First-principles data

crystal; space group; system; method; remark; result; expt.
VCr3Si4; R3; +0.8% biaxial strain in the (0001) plane; PW91; -; "average DOS within approximately ±0.2 eV of the Fermi level 0.960 states/eV per atom; E_strain 1.638 meV per atom; mean biaxial stress (tension positive) 2.882 GPa"; -
Gd2EuPd9As6; C2/m; -; PBE+U; -; formation energy -0.8 eV/atom; -
Si2C; P3m1; -; MACE-MPA-0 (machine-learned potential); -; V/N 13 Å³ per atom; -
FeCoAl2As2; R-3m; -2% biaxial strain parallel to (11-20); MACE-MPA-0 (machine-learned potential); -; "E_strain 5.031 meV per atom; mean biaxial stress (tension positive) -2.787 GPa"; -
BiI; P63/mmc; -; PBE+D3(BJ); -; V/N 46 Å³ per atom; BiI (C2/m): volume = 39.78 Å³/atom (diffraction)
Y3CF5; P-62m; -; HSE06@PBE; -; calculated band gap 2.2 eV; -
LuTlPI; R3m; -; TASK; -; effective mass of electrons 0.78 m_0; -
Cd2ZnTe3; Imm2; -3% biaxial strain parallel to (010); DFT (PBEsol); -; "mh* (harmonic average over directions) 0.167 m_0; mean biaxial stress (tension positive) -2.223 GPa"; -
HfVO4; P-4m2; -; LAK; -; largest local magnetic moment (spin contribution) 1.096 μ_B; -
AlGa; P4/mmm; under 2 GPa pressure; rVV10; -; "average DOS within approximately ±0.2 eV of the Fermi level 0.388 states/eV per atom; ⟨vF⟩ 14.62 10⁵ m/s"; -
Ga4TeSeS2; P3m1; +2% uniaxial deformation along [1-100]; optB88-vdW; -; "E_strain 2.179 meV per atom; uniaxial stress (tension positive) 1.468 GPa"; -
TiV3O8; C2/m; [100], [010] shear strain component = +2.25%; MS2; -; "average DOS within approximately ±0.4 eV of the Fermi level 0.330 states/eV per atom; DOS spin polarization near EF 99.54 %; largest local magnetic moment (spin contribution) 1.059 μ_B"; -
In2Sb2S3Te3; Cm; -; DFT-LDA; -; effective mass of electrons 0.22 m_0; -
FePt3; P4/mmm; +1% biaxial strain parallel to (001); DFT (PBEsol); -; magnetization M 0.0 μB per atom; unstrained FePt3 (disordered fcc, Fm-3m): saturation moment per atom = 1 μB (disordered by cold working, low temperature)
wurtzite MgTe; P63mc; +1.5% biaxial strain parallel to (0001); PBE+D3(BJ); -; "mh* (harmonic average over directions) 0.404 m_0; E_strain 2.590 meV per atom; mean biaxial stress (tension positive) 0.867 GPa"; -
Ca2CdGe; Fmmm; +2% uniaxial deformation along [001]; DFT (PBE); -; "a 7.895 Å; b 10.17 Å; c 10.40 Å; mass per unit volume 4.220 g/cm^3; nearest-neighbor distance averaged over all atoms 3.191 Å; distance from germanium to the furthest atom in its first coordination sphere 3.327 Å"; -
NaAg3I4; P-43m; -1.5% biaxial strain parallel to (001); DFT (PBEsol); -; V/N 36 Å³ per atom; -
HfV2H4; I41/a; -0.5% biaxial strain parallel to (001); r2SCAN meta-GGA; -; V/N 8 Å³ per atom; -
AuSbBiCl; P3m1; -; PBE+D3(BJ); -; "mass per unit volume 9.249 g/cm^3; nearest-neighbor distance averaged over all atoms 2.653 Å; a 3.354 Å; c 20.75 Å; average nearest-neighbor distance at the 4-coordinate Bi site 3.088 Å"; -
Sr2IrO4; I4/mmm; under 3 GPa pressure; DFT-LDA; -; average DOS within approximately ±0.2 eV of the Fermi level 0.475 states/eV per atom; -
rhombohedral Al4C3; R-3m; (0001) biaxial strain, ε∥ = +4.5%, ε⊥ = 0; PET-MAD-S 1.6+D3(BJ) (machine-learned potential); without LO-TO splitting; ω_max(Γ) 864 cm⁻¹; unstrained Al4C3 (R-3m): highest zone-centre phonon = 864.4 cm⁻¹ (powder, Raman)
SnPt2Te6; -; sheet; HSE06 hybrid DFT; -; IP 5.1 eV; -
cubic BP; -; -; DFT (PBE); -; "mass per unit volume 2.945 g/cm^3; nearest-neighbor distance averaged over all atoms 1.971 Å; a 4.551 Å; average nearest-neighbor distance at the 4-coordinate P site 1.971 Å"; density = 2.97 g/cm³ (cubic, theoretical density), a = 4.538 Å (zinc blende, single crystal, 100 K, single-crystal XRD)
AlInN2; P4/nmm; -; DFT (PBE); -; "mass per unit volume 6.420 g/cm^3; nearest-neighbor distance averaged over all atoms 2.050 Å; a 3.153 Å; c 8.837 Å; average nearest-neighbor distance at the 6-coordinate Al site 2.160 Å"; -
Ba2HfZrO6; Fm-3m; +3% uniaxial deformation along [110]; DFT (PBE); -; "mass per unit volume 6.972 g/cm^3; nearest-neighbor distance averaged over all atoms 2.277 Å; minimum distance from Hf to its nearest neighbors 2.089 Å; distance from hafnium to the furthest atom in its first coordination sphere 2.121 Å; avg. transverse strain εT -0.693 %"; -
Ga3NPAs; P3m1; -; DFT (PBEsol); -; "a 3.688 Å; c 9.120 Å; mass per unit volume 5.088 g/cm^3; nearest-neighbor distance averaged over all atoms 2.170 Å"; -
Ti2MoNbRu4; Pmmm; -; r2SCAN meta-GGA; -; V/N 15 Å³ per atom; -
WPtSe2Te2; P2/m; -; r²SCAN+rVV10; doubtful: it includes the strain energy of another functional's geometry; formation energy -0.1 eV/atom; -
AgAu2Pt; F-43m; same cell size and shape as AgAu2In; DFT (PBEsol); -; minimum optical phonon frequency ω_min at the Γ point (imaginary modes negative) 61.62 cm⁻¹; -
RbAgCuBr4; I-4m2; -; r2SCAN meta-GGA; -; average DOS within approximately ±0.4 eV of the Fermi level 0.193 states/eV per atom; -
cubic Sr2NiWO6; -; -; PET-OMat-S (machine-learned potential); -; V/N 13 Å³ per atom; Sr2NiWO6 (I4/m): volume = 12.22 Å³/atom (diffraction)
MoSSe; -; freestanding sheet; CHGNet 0.3.0 (machine-learned potential); -; mean 2D Young's modulus 72.25 N/m; -